- PtSnS (space group Pca21): r2SCAN+rVV10 volume 19 Å³/atom
- tetragonal Nb<sub>3</sub>P (space group I-4, #82): DFT (r2SCAN) volume 16 Å³/atom
- orthorhombic LiBi<sub>2</sub> (space group Pnnm, #58): DFT (r2SCAN) volume 28 Å³/atom
- trigonal CaMn<sub>2</sub>O<sub>3</sub> (space group P-3m1, #164): r2SCAN+U volume 12 Å³/atom
- SrPtBi (space group P-6m2): r2SCAN+rVV10 volume 28 Å³/atom
- GeSe (space group Cmc21): r2SCAN+rVV10 volume 23 Å³/atom [observed: GeSe (Pnma): volume = 22.57 Å³/atom (diffraction)]
- cubic AlTa<sub>4</sub>Se<sub>8</sub> (space group F-43m, #216): r2SCAN+rVV10 volume 22 Å³/atom
- cubic Mg<sub>4</sub>As<sub>2</sub>Te (space group Fd-3m, #227): HSEsol volume 26 Å³/atom